MoSeTe, 2D form
functional: DFT-PBE
theoretical band gap Eg: 0.00 eV

CdPbSSe (P-6m2), pressurized to 6 GPa
functional: DFT-HSE06
theoretical band gap Eg: 0.00 eV

TaMo2ReS8 (P2/m)
functional: r²SCAN+D3(BJ)
shortest center-to-vertex distance in the S coordination polyhedron: 2.401 Å
maximum distance from S to its first-shell neighbors: 2.443 Å

SnGeSb4Te8, sheet, -1.6% uniaxial strain in its plane, at right angles to a shortest lattice vector
functional: PET-OMat-S (machine-learned potential)
energy relative to the unstrained structure: 0.898 meV/atom
in-plane uniaxial stress (+ tensile, − compressive): -0.760 N/m

Ga2AsSb (P-4m2), on the lattice of In2AsSb
functional: DFT-HSE06
theoretical band gap Eg: 0.00 eV
measured: unstrained GaAs0.5Sb0.5 (alloy, F-43m): band gap = 0.81 eV

Zr2NS (P4/mmm)
functional: DFT-PBE
a: 3.489 Å
lattice parameter c: 4.941 Å
density: 6.309 g/cc
average nearest-neighbor distance ⟨dNN⟩: 2.467 Å

Hf2O9Pb3Sn (P4mm)
functional: DFT-PBE
theoretical direct gap Eg,dir: 2.646 eV

niccolite (AsNi)
functional: MACE-MPA-0 (machine-learned potential)
volume: 14.6 Å³/atom
measured: volume = 14.07 Å³/atom (diffraction)

Pt3PdGeSi3 (Pm), -3.6% uniaxial strain along [010]
functional: PET-OMat-S (machine-learned potential)
volume: 15.5 Å³/atom

BiInS2 (P-6m2), pressurized to 1.5 GPa
functional: DFT-PBEsol
a: 3.749 Å
lattice parameter c: 8.753 Å
density: 6.045 g/cc
average nearest-neighbor distance ⟨dNN⟩: 2.667 Å
shortest center-to-vertex distance in the Bi coordination polyhedron: 2.783 Å
maximum distance from Bi to its first-shell neighbors: 2.783 Å

hcp Pb (P63/mmc)
functional: DFT-r2SCAN
single-crystal elastic constant C33: 53.74 GPa
single-crystal elastic constant C44: 5.53 GPa
ν_VRH: 0.408
aggregate compressional wave velocity VP: 2.218 km/s
transverse acoustic velocity vT in polycrystalline form: 0.876 km/s
Debye temperature from elastic constants: 94.09 K
measured: Pb (Fm-3m): Poisson's ratio = 0.45 (approximate), longitudinal speed of sound = 2160 m/s, or 2.16 km/s (298 K, annealed), transverse speed of sound = 690 m/s (polycrystal, 293 K, isotropic, unbounded solid), Debye temperature = 88 K (approximate value)

CGeOSr (P3m1)
functional: DFT-PBEsol
formation energy: -0.77 eV atom⁻¹

Gd2O2S (I4/mmm)
functional: DFT-PBEsol
total magnetic moment per atom: 2.80 Bohr magnetons per atom

wurtzite ClLi
functional: DFT-PBE
theoretical direct gap Eg,dir: 5.922 eV
measured: ClLi (Fm-3m): band gap = 9.33 eV

MoNb2S8W (P3m1), biaxially strained by +1% in the (0001) plane
functional: PBE+D3(BJ)
theoretical band gap Eg: 0.00 eV

Ge2PtZr (Pmn2_1), +3.6% (010) biaxial strain, out-of-plane dimension fixed
functional: DFT-PBEsol
average DOS within approximately ±0.2 eV of the Fermi level: 0.433 states/eV per atom
energy relative to the unstrained structure: 39.75 meV/atom
mean in-plane stress σ∥ (positive = tensile): 9.566 GPa

AgAlSc2 (F-43m)
functional: DFT-PBE
wavenumber of the lowest-lying optical phonon at the Brillouin zone centre (negative if imaginary): 114.0 cm^-1

BaGdGa (Pnma)
functional: PBE+U
total magnetic moment per atom: 0.00 Bohr magnetons per atom

TaNbCo4 (P-6m2)
functional: DFT-PBEsol
formation energy: -0.20 eV atom⁻¹

SSiZr (P4/nmm), biaxially strained by +0.8% in the (110) plane
functional: DFT-PBEsol
volume: 16.8 Å³/atom
measured: unstrained SSiZr (P4/nmm): volume = 16.86 Å³/atom (diffraction)

AlCl3, 2D form, biaxial in-plane strain ε = +3%
functional: DFT-PBE
remark: without LO-TO splitting
ω_max(Γ): 454 cm^-1

Mg2STe (P4/mmm), pressurized to 8 GPa
functional: DFT-PBEsol
remark: doubtful
direction-averaged hole mass mh (harmonic mean): 0.352 m₀

NV (P4/nmm), pressurized to 8 GPa
functional: SevenNet-l3i5 (machine-learned potential)
volume: 8.5 Å³/atom
measured: NV (Fm-3m) at ambient pressure: volume = 8.77 Å³/atom (diffraction)

rutile HfO2 (P42/mnm), +3% uniaxial strain along [110]
functional: DFT-PBE
orientationally averaged electronic relative permittivity εr,∞: 4.555
directionally averaged long-wavelength refractive index: 2.134
measured: unstrained HfO2 (phase not stated): electronic permittivity = 4 (refractive index squared), refractive index = 2.08 (at 480 nm)